DFT results

Formula, Symmetry, System, Theory, Remark, Result, measured
Ba2SrTlO, No. 123, -, DFT (r2SCAN), -, bulk modulus B 36 GPa, -
CaMgTa4O10, No. 38, -, MACE-MPA-0 (machine-learned potential), doubtful: it relaxed to a cell whose proportions differ from the given one's by over 8%; without LO-TO splitting, highest phonon wavenumber at q = 0 (without LO–TO splitting) 883 cm^-1, -
Ga2B2P3Sb, No. 160, -, DFT (LDA), -, hole effective mass (harmonic mean over directions) 0.234 m_0, -
Sb2InSn, P4/mmm, -1% biaxial strain in the (001) plane, hybrid DFT (HSE06), "doubtful: the k-mesh, or the interpolation on it, may be too coarse", DOS within ~0.2 eV of EF 0.462 states/eV per atom; average Fermi velocity 9.027 10⁵ m/s, -
Sn4Si3Ge, No. 156, "under biaxial strain of +1.5% in the (0001) plane, other dimensions fixed", hybrid DFT (HSE06), -, computed smallest valence-to-conduction band gap at the same k-point 0.588 eV; E_strain 5.893 meV/atom; mean biaxial stress (tension positive) 2.287 GPa, -
AlNi5, No. 65, -, optPBE-vdW, -, computed VBM–CBM gap 0.00 eV, -
D022 tantalum trialuminide, -, -, DFT-PBEsol, -, computed VBM–CBM gap 0.00 eV, "band gap = 0 eV (metallic, no gap)"
Sc2IrCu, No. 225, -, vdW-DF3-opt1, -, ΔEf -0.74 eV per atom, -
ReW3S4Se4, No. 44, -, HSE06+D3(BJ), -, computed VBM–CBM gap 0.00 eV, -
Li2ThBi2, No. 164, P = 3 GPa, LDA (VWN), -, computed VBM–CBM gap 0.36 eV, -
CaI2, Pnma, -, DFT (r2SCAN), -, hole effective mass (harmonic mean over directions) 1.276 m_0; shear modulus (VRH average) 7.17 GPa; Hill-averaged Young's modulus 18.15 GPa; νH 0.265; longitudinal sound speed in the polycrystalline material 2.418 km s⁻¹, -
Ta6Pt7, No. 166, -, DFT (r2SCAN), -, c33 466.3 GPa; c44 31.35 GPa; νH 0.363; longitudinal sound speed in the polycrystalline material 4.414 km s⁻¹; transverse sound velocity vt of the polycrystalline aggregate 2.046 km s⁻¹; θD^el 269.2 K, -
wurtz-stannite MgCu2SiSe4, -, +1% strain applied along the [010] axis, DFT-PBEsol, -, volume per atom 21.7 Å³ per atom, "unstrained MgCu2SiSe4 (Pmn21): volume = 21.98 Å³/atom (293 K, diffraction)"
Mn3Sn, No. 225, -, hybrid DFT (HSE06), not the ground state, computed VBM–CBM gap 0.00 eV, "Mn3Sn (P63/mmc): band gap = 0 eV (a metal, no gap)"
C4H5IN2O, No. 2, -, rVV10, doubtful, me* 1.36 m_0, -
enargite-type copper selenophosphate, -, +1% strain applied along the [100] axis, DFT-PBEsol, -, volume per atom 20.1 Å³ per atom, unstrained Cu3PSe4 (Pmn21): volume = 20.39 Å³/atom (diffraction)